{"compound": "In2GaAl2Sb5", "space_group": "Imm2", "method": "PET-MAD-S 1.6+D3(BJ) (machine-learned potential)", "volume [Å³/atom]": 31.0}
{"compound": "Ni4Au", "space_group": "C2/m", "method": "PBEsol", "remark": "doubtful: it relaxed to a cell whose proportions differ from the given one's by over 8%; without LO-TO splitting", "top optical phonon [cm-1]": 293}
{"compound": "trigonal Ga₆NP₄As", "space_group": "P3m1", "method": "PET-OMAD-S (machine-learned potential)", "shear modulus (Hill average) [GPa]": 42.02, "Young's modulus (Hill average) [GPa]": 107.8, "elastic constant C11 [GPa]": 140.4, "elastic constant C12 [GPa]": 58.12, "elastic constant C13 [GPa]": 43.96, "elastic constant C33 [GPa]": 171.7}
{"compound": "TiCuGeSi", "space_group": "P4/nmm", "method": "HSE06", "density of states within about 0.2 eV of the Fermi level [states/eV per atom]": 0.414, "shear modulus (Hill average) [GPa]": 88.04, "Young's modulus (Hill average) [GPa]": 216.9, "elastic constant C11 [GPa]": 231.3, "elastic constant C12 [GPa]": 102.8, "elastic constant C13 [GPa]": 85.13}
{"compound": "monoclinic LiH₂I", "space_group": "P2₁/m", "method": "r2SCAN+D3(BJ)", "remark": "without LO-TO splitting", "top optical phonon [cm-1]": 4343}
{"compound": "Mg2Zn4TeSSe4", "space_group": "C2/m", "method": "r2SCAN", "volume [Å³/atom]": 19.9}
{"compound": "HfMnAuRh", "space_group": "F-43m", "system": "on the lattice of HfMnRuRh", "method": "r2SCAN", "density of states within about 0.2 eV of the Fermi level [states/eV per atom]": 0.574, "mean Fermi velocity [10⁵ m/s]": 5.956, "spin polarisation near the Fermi level [%]": -17.50, "largest spin moment on one atom [μB]": 4.136}
{"compound": "BeAg2TiS4", "space_group": "I-42m", "system": "-3% uniaxial strain along [100]", "method": "r2SCAN", "lowest optical phonon at the zone centre (negative if imaginary) [cm⁻¹]": 47.23}
{"compound": "trigonal ordered Ga₀.₅Al₀.₅N", "space_group": "P3m1", "method": "GLLB-SC", "mean electron mass [m_e]": 0.25}
{"compound": "Pd3AgCu2", "space_group": "P4/mmm", "method": "SG4", "energy of formation [eV/atom]": -0.07}
{"compound": "rhombohedral indium lutetium aluminum sulfide (In₂LuAlS₆)", "space_group": "R3", "method": "r2SCAN", "mean electronic relative permittivity": 7.035, "long-wavelength refractive index (mean over directions)": 2.652, "birefringence (extraordinary less ordinary index)": -0.034}
{"compound": "monoclinic potassium indium chloride (K₂InCl₅)", "space_group": "C2", "system": "using the K₂InBr₅ cell parameters", "method": "r2SCAN+D4", "calculated band gap [eV]": 4.15}
{"compound": "hexagonal niobium sulfide (NbS)", "space_group": "P6̄m2", "method": "MACE-MPA-0 (machine-learned potential)", "volume [Å³/atom]": 15.5, "measured": "volume 15.55 Å³/atom (diffraction)"}
{"compound": "tetragonal Ag-Cd compound AgCd", "space_group": "P4/mmm", "method": "r2SCAN+D3(BJ)-ATM", "calculated band gap [eV]": 0.00, "measured": "AgCd (Pm-3m): band gap 0 eV (metallic, no gap)"}
{"compound": "CoSe", "space_group": "P63/mmc", "method": "r2SCAN", "volume [Å³/atom]": 14.4, "measured": "volume 15.12 Å³/atom (diffraction)"}
{"compound": "orthorhombic Hf-Ag-Ni-Cu compound HfAgNiCu", "space_group": "Pmmm", "method": "PET-OMat-S (machine-learned potential)", "energy of formation [eV/atom]": -0.03}
{"compound": "CrB2", "space_group": "R-3m", "method": "LDA", "density of states within about 0.2 eV of the Fermi level [states/eV per atom]": 0.418}
{"compound": "ZrRh2Au", "space_group": "P4/mmm", "method": "PBEsol", "energy of formation [eV/atom]": -0.70}
{"compound": "orthorhombic AcBr₂I", "space_group": "Cmcm", "system": "uniaxially strained by +3% along [010], zero transverse strain", "method": "r2SCAN", "remark": "without LO-TO splitting", "top optical phonon [cm-1]": 145}
{"compound": "orthorhombic titanium tantalum carbide (TiTa₂C₂)", "space_group": "Immm", "method": "HSEsol", "remark": "without LO-TO splitting", "top optical phonon [cm-1]": 702}
{"compound": "tetragonal potassium aluminum hydride (K₂AlH₅)", "space_group": "P4/mmm", "method": "r2SCAN", "hole mass (harmonic mean over directions) [m_e]": 0.964}
{"compound": "monoclinic cesium rubidium indium bromide (CsRb₂InBr₄)", "space_group": "P2/m", "method": "r2SCAN", "mean distance from Br to its 6 nearest neighbours [Å]": 3.480}
{"compound": "Ge3As4", "space_group": "P-43m", "method": "HSE06", "calculated band gap [eV]": 0.67}
{"compound": "trigonal Ni-Ga-Zn compound Ni₃Ga₂Zn", "space_group": "P3̄m1", "method": "SCAN+rVV10", "volume [Å³/atom]": 11.5}